DFT results

r2SCAN gives ZnIn2GeP4 (No. 121) a volume of 22.7 Å³/atom.
r2SCAN gives Tl2Pb2O3 (No. 14) a volume of 22.4 Å³/atom.
HSE06+D3 gives Mg2CdCl6 (No. 12) a volume of 22.5 Å³/atom.
HSE06 gives BaNbO2N (No. 99) a volume of 14.7 Å³/atom.
r2SCAN predicts that CoNi2Ga2Ge (No. 40) has a volume of 13.7 Å³/atom.
r2SCAN predicts that Y2Fe15Ga2 (No. 166) has a volume of 14.0 Å³/atom.
r2SCAN gives Li2PtH2 (No. 139) a volume of 9.8 Å³/atom.
HSE06 gives CaSnSe2 (No. 141) a volume of 27.0 Å³/atom.
r²SCAN+rVV10 gives KSnAsTe (No. 127) a volume of 31.3 Å³/atom.
HSE06 predicts that barium stannate (No. 194) has a volume of 14.6 Å³/atom. Measurements on BaSnO3 (Pm-3m) find a volume of 13.87 Å³/atom (diffraction).
r2SCAN gives Li4NiN2 (No. 25) a volume of 11.4 Å³/atom.
r²SCAN+U gives Ba2CuMoO6 (No. 139) a volume of 13.4 Å³/atom.
r²SCAN+rVV10 gives Mg2HgTe3 (No. 119) a volume of 33.8 Å³/atom.
r2SCAN gives BaBC7 (No. 38) a volume of 13.1 Å³/atom.
r²SCAN+D4 predicts that Li2Ag4Te3 (No. 13) has a volume of 23.6 Å³/atom.
r2SCAN gives ordered Hf0.5Ti0.5O2 (No. 14) a volume of 11.8 Å³/atom.